Simulation summary

Pt2TiSe3Te3 (P3m1), P on the Te site (site 1 of 3), 1 out of 12 by rVV10 → mean density of states in a window of roughly ±0.4 eV centred on EF 0.523 states/eV per atom, degree of spin polarisation around EF 23.52 %, total spin magnetic moment of the cell 1.403 μB, highest spin moment of any atom 0.345 μB
Bi3In4Sb (I4mm) by HSE06 (remark: doubtful: it includes the strain energy of another functional's geometry) → excess enthalpy over a mechanical mixture of P4/nmm InBi and P4/nmm InSb 2.618 meV/atom
In8Au2Ir2CaSr3 (Cm) by PET-OMat-S (machine-learned potential) → E_form -0.49 eV atom⁻¹
Mg3Zn2In, (110) film, about 9 Å thick (on the ordered crystal's own axes), with Ca for the outermost Mg by PBEsol → mean density of states in a window of roughly ±0.2 eV centred on EF 0.425 states/eV per atom
AlZn7 (C2/m) by r²SCAN → mean density of states in a window of roughly ±0.4 eV centred on EF 0.311 states/eV per atom
GeO2 (Pna2_1), (010) surface, 14.3 Å thick film by r²SCAN → E_vac − E_CBM 5.32 eV
Bi2LuO4I (P4/mmm), Cd on the Lu site, 1 out of 4 by r²SCAN (remark: doubtful) → total spin magnetic moment of the cell 0.549 μB, highest spin moment of any atom 0.085 μB
Sn2Se3 (R-3c) by r²SCAN → E_form -0.31 eV atom⁻¹
In2ZnPd3 (P4/mmm), Pt on the Pd site (next to 4 In, 6 Pd and 4 Zn), 1 out of 12 by PET-OMat-S (machine-learned potential) → substitution energy E_sub 0.07 eV
PdLuLiGe (F-43m), neutral Pd monovacancy, 32-atom supercell, elemental reference states by MACE-MPA-0+D3(BJ) (machine-learned potential) → defect formation energy 1.93 eV
Al2RhIrFe2Hf2 (P-4m2) by PBEsol → mean density of states in a window of roughly ±0.4 eV centred on EF 0.261 states/eV per atom
La5P4S (I4/mmm) by r²SCAN → E_form -1.99 eV atom⁻¹
In5ScCN5 (P1), two solute atoms near each other by PBEsol0 (remark: doubtful: it includes the strain energy of another functional's geometry) → pair interaction energy (negative = attractive) -0.366 eV
Ni2CaSiAs (I4mm) by PET-OMat-S (machine-learned potential) → E_form -0.67 eV atom⁻¹
TaZr2HfN4 (P3m1), neutral N monovacancy (next to 3 Hf and 3 Zr), 32-atom supercell by MS-B86bl → mean density of states in a window of roughly ±0.4 eV centred on EF 0.324 states/eV per atom
Ti2VSi3 (Amm2), (010) surface, 7.5 Å film by r²SCAN → mean nearest-neighbour distance 2.493 Å, film thickness t from the outermost nuclear positions 5.933 Å, shortest interatomic distance d_min 2.357 Å
CuGeO3 (P2_1/c), (010) surface, 13.5 Å thick film by HSE06 (remark: doubtful: two programs disagree under PBEsol) → highest spin moment of any atom 0.764 μB
NiPt2Si4 (R-3m), (11-20) surface, 3.8 Å thick film by PBEsol → surface energy per unit area 1.45 J/m2
LaIr2Ge2 (P4/nmm), (100) surface, 8.5 Å film by LDA (remark: doubtful: it includes the strain energy of another functional's geometry) → surface energy per unit area 1.56 J/m2
AlPt2Mn (P4/mmm) by PET-OMat-S (machine-learned potential) (remark: not the ground state) → atomic volume 14.8 A^3/atom
GaPtCa (P-6m2), neutral B interstitial, 36-atom supercell, elemental reference states by HSE06 (remark: doubtful: it includes the strain energy of another functional's geometry) → defect formation energy 0.88 eV
Li2PbF6 (P-31m), (11-20) surface, 7.6 Å film by r²SCAN → VBM depth below vacuum 8.16 eV
clausthalite (PbSe) by GW (G0W0@r2SCAN) → calculated max. energy gap near EF 0.729 eV, calculated E_LUMO − E_HOMO 0.729 eV [lab value: band gap 0.27 eV (powder, diffuse reflectance)]
Ga5AlP2As4 (C2/m) by HSE06 → mean density of states in a window of roughly ±0.4 eV centred on EF 0.390 states/eV per atom